DFT results

compound	space group	case	theory	remark	result	experimental value
LaBiFe₂O₆	R3	+2% equibiaxial strain in (0001)	DFT-PBE	-	magnetic moment per atom 0.00 μB per atom	-
Tl₅Sb₄Bi	Cm	in the unit cell of In₅Sb₄Bi	r2SCAN+rVV10	-	calculated band gap Eg 0.00 eV	-
CuBi₂LaSe₅	P3m1	-	PBE+D3(BJ)	-	crystal density 6.974 g cm⁻³; mean nearest-neighbour distance 2.794 angstrom; a-axis lattice constant 4.197 angstrom; cell parameter along the c axis 15.85 angstrom; avg. NN distance at the La site (6 neighbors) 2.980 angstrom	-
InFe₃O₆	R3	-	DFT-PBEsol	-	a-axis lattice constant 5.118 angstrom; cell parameter along the c axis 13.80 angstrom; crystal density 6.019 g cm⁻³; mean nearest-neighbour distance 1.938 angstrom	-
Cu₃AsP₂Cl₂	Fmm2	at a pressure of 6 GPa	PBE+U	-	density of states N(E) averaged over approximately EF ± 0.2 eV 0.238 states/eV per atom	-
GeSi7	Amm2	at 4.5 GPa	GFN1-xTB (tight binding)	-	frequency of the lowest Γ-point optical mode (negative values denote imaginary frequencies) 68.01 cm⁻¹	-
GaAlP₂	P3m1	-	DFT-PBEsol	-	a-axis lattice constant 3.847 angstrom; cell parameter along the c axis 19.00 angstrom; crystal density 3.245 g cm⁻³; mean nearest-neighbour distance 2.359 angstrom	-
KLaCrO₃	C2	+1.6% equibiaxial strain in (001)	CHGNet 0.3.0 (machine-learned potential)	-	volume 15.9 A^3/atom	-
Lu₄CoNi₂	P3̄	-	DFT-PBE	-	ΔHf -0.36 eV atom⁻¹	-
BaPbZr2O6	Cm	-	SevenNet-l3i5 (machine-learned potential)	-	volume 15.3 A^3/atom	-
MnCr₂S₄	C2/m	-	DFT-PBEsol	-	largest single-site spin moment (m_max) 3.576 μB	MnCr2S4 (Fd-3m): ordered moment = 4.7 μB (for Mn, at 4.2 K, by neutron diffraction)
L12 TiAl₃	Pm3̄m	-	DFT-PBEsol	-	volume 15.4 A^3/atom	-
hexagonal La2O2S	P-3m1	+4.5% shear strain between [11-20] and [1-100]	DFT-PBE	-	frequency of the lowest Γ-point optical mode (negative values denote imaginary frequencies) 97.57 cm⁻¹; mean electronic dielectric constant ε∞ 5.242; n∞ (orientational average) 2.290	unstrained La2O2S (P-3m1): electronic permittivity = 4.67, refractive index = 2.21
fluorite-type SnO₂	-	-	DFT-r2SCAN	-	volume 10.9 A^3/atom	SnO2 (P42/mnm): volume = 11.91 Å³/atom (diffraction)
LaNi₂Zn	P6₃/mmc	+2.4% biaxial strain in (0001), no Poisson relaxation	DFT-PBEsol	-	mean nearest-neighbour distance 2.635 angstrom; shortest La nearest-neighbour distance 2.975 angstrom; maximum distance from La to its first-shell neighbors 3.398 angstrom	-
Hf₃NbO₈	Amm2	-	DFT-PBEsol	-	volume 10.7 A^3/atom	-
P	Cmce	-0.5% biaxial strain in the (010) plane	PBE+D3(BJ)	-	a-axis lattice constant 3.311 angstrom; lattice parameter b 10.19 angstrom; cell parameter along the c axis 4.139 angstrom; crystal density 2.946 g cm⁻³; mean nearest-neighbour distance 2.226 angstrom; shortest P nearest-neighbour distance 2.226 angstrom	P (orthorhombic black phosphorus (A17), Cmce): a = 3.313, b = 10.473, c = 4.374 Å (neutron powder diffraction, on the paper's own axes); unstrained P (black, orthorhombic, Cmce): density = 2.699 g/cm³
W3Mo5	Cmm2	-	EAM (force field)	without LO-TO splitting	highest Γ-point phonon frequency 277 cm⁻¹	-
SnCP2H5I3	Amm2	-	DFT-PBE	-	average electron effective mass 0.36 m0	-
Sc₂Ge₂S₅	P3̄m1	-	PBE0	-	calculated band gap Eg 2.06 eV	-
Ti₂InC	P6₃/mmc	-	DFT-PBEsol	-	density of states N(E) averaged over approximately EF ± 0.2 eV 0.306 states/eV per atom	-
MoS2	-	sheet, -0.8% uniaxial strain in its plane, at right angles to a shortest lattice vector	DFT-HSE06	-	electron affinity (EA) 4.13 eV	-
MoSSe	P3̄m1	-	r2SCAN+rVV10	-	calculated smallest direct gap 1.650 eV	-
Mg₂SiO₄	P3̄m1	input structure in space group P3̄m1	DFT-PBEsol	-	volume 10.5 A^3/atom	Mg2SiO4 (Pnma): volume = 10.37 Å³/atom (295 K, diffraction)
NdAuAl	P6₃/mmc	-	r2SCAN+D3(BJ)	-	calculated band gap Eg 0.00 eV	-
Hf₃N₄	I4̄3d	-	DFT-PBEsol	-	ΔHf -1.56 eV atom⁻¹	-
GeSi₃	R3m	-3% equibiaxial strain in (0001)	PBE+SOC	-	calculated smallest direct gap 1.290 eV	-
WVS₂Se₂	P3m1	+1% equibiaxial strain in (0001)	PBE+D3(BJ)	-	strain perpendicular to the (0001) plane -0.376 %	-
ZrWN	P3m1	-	DFT-PBE	-	frequency of the lowest Γ-point optical mode (negative values denote imaginary frequencies) 127.7 cm⁻¹	-
LiNbO₃	Amm2	-	DFT-PBEsol	-	frequency of the lowest Γ-point optical mode (negative values denote imaginary frequencies) -147.0 cm⁻¹; mean electronic dielectric constant ε∞ 4.926; n∞ (orientational average) 2.220	LiNbO3 (R3c): electronic permittivity = 4.5 (single crystal, at 1060 nm, square of refractive index at 1.06 um), refractive index = 2.2 (at 1060 nm, 298 K)
B1 ZnO	-	+4.5% shear deformation between [110] and [001]	DFT-PBE	-	energy difference ΔE with respect to the unstrained lattice 5.271 meV/atom; shearing stress (τ) 3.678 GPa	-
Ge₃Sn	P2₁/m	+0.8% equibiaxial strain in (001)	PET-OMAD-S (machine-learned potential)	-	volume 25.9 A^3/atom	-